At the TPSSh level, neutral yttrium on the indium site (YIn) (site 1 of 3) in tetragonal Y2Sc3In3N8 in P-4m2 (supercell of 32 atoms) shows a computed maximum gap around the Fermi energy of 1.478 eV and a computed electronic gap between occupied and empty levels of 1.478 eV.
At the HISS level, phosphorus replacing sulfur (PS) (site 1 of 3) in trigonal In5Ga3Se5S3 in P3m1 (1 in every 9 substituted) shows a computed maximum gap around the Fermi energy of 0.920 eV, a computed electronic gap between occupied and empty levels of 0.418 eV and a largest single-site spin moment (m_max) of 0.353 μ_B.
Experimentally, undoped MgSiP2 (chalcopyrite, I-42d) has a band gap of 2.34 eV (UV-vis-NIR transmittance). At the r²SCAN+D3(BJ) level, rhenium replacing magnesium (ReMg) in chalcopyrite magnesium silicon diphosphide (1 in every 16 substituted) shows a computed maximum gap around the Fermi energy of 0.497 eV and a computed electronic gap between occupied and empty levels of 0.000 eV.
At the HISS level, monoclinic SiWO5 in C2/c shows a computed maximum gap around the Fermi energy of 4.656 eV and a computed electronic gap between occupied and empty levels of 4.656 eV.